Computed values

formula	space group	system	method	remark	result	lab value
Sn2ZrTiO6	P4mm	-	LDA	-	CBM effective mass 0.87 mₑ	-
ordered Sn0.5Ge0.5O2	Cmmm	+4.5% uniaxial strain along [100], other dimensions held	rigid-ion Morse (force field)	-	E_strain 28.19 meV atom⁻¹; uniaxial stress σ (positive in tension) 17.56 GPa	-
δ′-LiAl3	-	+6.75% shear strain between [001] and [110]	CHGNet 0.3.0 (machine-learned potential)	-	lowest optical phonon frequency at Γ (imaginary shown as negative) 90.33 cm^-1	-
ScAlO3	Pm-3m	-	MACE-MPA-0 (machine-learned potential)	-	formation energy from the elements -3.00 eV per atom	-
ordered Zn0.5Cd0.5Sc2O4	F-43m	-	r²SCAN	-	calculated direct gap E_g,dir 3.629 eV	-
kyanite (Al2SiO5)	P-1	+3% uniaxial strain along [001], other dimensions held	r²SCAN	-	hole effective mass (harmonic mean over directions) 2.433 mₑ; E_strain 8.855 meV atom⁻¹; uniaxial stress σ (positive in tension) 10.55 GPa	-
KCrAs2O7	C2	-3% biaxial strain in the (001) plane	SevenNet-0 (machine-learned potential)	doubtful: the cells may differ in a second way, such as a distortion that only some of them made, so their differences needn't come from the stated change	cell volume per atom 18.5 A^3/atom	-
Li2TiSiO5	P4/nmm	-0.75% biaxial strain in the (001) plane	r²SCAN	-	CBM effective mass 2.25 mₑ	-
CrNbO4	Cmcm	on the lattice of CrVO4	PBEsol	-	largest local spin magnetic moment μ_spin 2.720 Bohr magnetons	-
rutile GeO2	P42/mnm	-	PBE	-	formation energy from the elements -1.47 eV per atom	formation enthalpy -580.1 kJ/mol, or -2.004 eV/atom (298.15 K)
ordered Hf0.5Zr0.5O2	I-4m2	-	rev-vdW-DF2	without LO-TO splitting	highest-frequency Γ mode without LO–TO splitting 622 cm^-1	-
TaW2MoS8	P3m1	-	LDA	doubtful	density of states N(E) averaged over approximately E_F ± 0.4 eV 0.175 states/eV per atom	-
ordered In0.5Ga0.5S	P4/mmm	-	r²SCAN	-	lowest optical phonon frequency at Γ (imaginary shown as negative) 41.72 cm^-1	-
beta-Ge3N4	-	+3% biaxial strain in the (0001) plane	HSE06@PBE	-	calculated E_g 2.79 eV	-
WSiC2	P3m1	-2.4% biaxial strain in the (0001) plane	PBEsol	-	density of states at the Fermi energy 0.302 states/eV per atom; average Fermi velocity 4.414 10⁵ m/s; E_strain 21.05 meV atom⁻¹; direction-averaged in-plane stress σ_ip (positive for tension) -12.50 GPa	-
Sr2InTaO6	I4/m	on the lattice of Sr2GaTaO6	PBEsol	-	nearest-neighbor distance averaged over all atoms 2.058 Å; mean bond length between the In site and its 6 nearest neighbours 2.072 Å	-
BaLaCo2O6	P4/mmm	+1% biaxial strain in the (001) plane	MACE-MPA-0 (machine-learned potential)	-	cell volume per atom 12.3 A^3/atom	-
Ca2ZrSnO6	P4/mmm	at 10 GPa	HSEsol	-	calculated E_g 4.80 eV	-
RuCo	R-3m	-	PBEsol	not the ground state	formation energy from the elements 0.19 eV per atom	-
wurtzite CuCl	-	+1% biaxial strain in the (0001) plane, other dimensions held	GW (G0W0 from LDA)	-	calculated direct gap E_g,dir 1.530 eV	unstrained CuCl (F-43m): band gap 3.4 eV (direct)
GaLuO3	R-3	-	SevenNet-0 (machine-learned potential)	-	bulk modulus B_0 177 GPa	-
WP2	C2/m	-1% biaxial strain in the (001) plane	PBE	-	cell volume per atom 14.7 A^3/atom	unstrained WP2 (C2/m): volume 14.60 Å³/atom (diffraction)
Ta6AlSi	Pm-3	-	SevenNet-l3i5 (machine-learned potential)	-	lowest optical phonon frequency at Γ (imaginary shown as negative) 78.84 cm^-1	-
zinc blende AlSb	-	-	PW91	-	Poisson's ratio (Hill) 0.255; theoretical Vickers hardness (H_v, empirical model) 4.424 GPa; longitudinal acoustic velocity (polycrystalline average) 4.649 km/s; isotropic aggregate V_S 2.667 km/s; θ_D from elastic constants 283.9 K	Poisson's ratio 0.26 (polycrystal, 298 K), Knoop hardness 413 kgf/mm² (zincblende, 300 K), longitudinal speed of sound 4.91 km/s, transverse speed of sound 2.84 km/s, Debye temperature 292 K (referred to 0 K)